Simulation summary

## CdAgTi$_2$ in P4mm
r2SCAN results
bulk elastic modulus: 106 GPa

## TiNb2MoC4 in P21/m
r2SCAN results
bulk elastic modulus: 302 GPa

## TiGe$_2$O$_6$ in C2/c
PBEsol results
bulk elastic modulus: 88 GPa

## Zr3ReN6 in Cmc21
r2SCAN results
bulk elastic modulus: 184 GPa

## PdTeS in P3m1
r2SCAN+rVV10 results
bulk elastic modulus: 73 GPa

## BeZn$_2$CdS$_4$ in Pmn2$_1$
r2SCAN results
bulk elastic modulus: 77 GPa

## W$_3$La$_2$O$_{12}$ in C2/c
r2SCAN results
bulk elastic modulus: 63 GPa
lab value: bulk modulus = 63.4 GPa (powder, diamond-anvil-cell XRD to 6 GPa)

## Ru$_2$Hg$_2$O$_7$ in Fd$\bar{3}$m
r2SCAN results
bulk elastic modulus: 182 GPa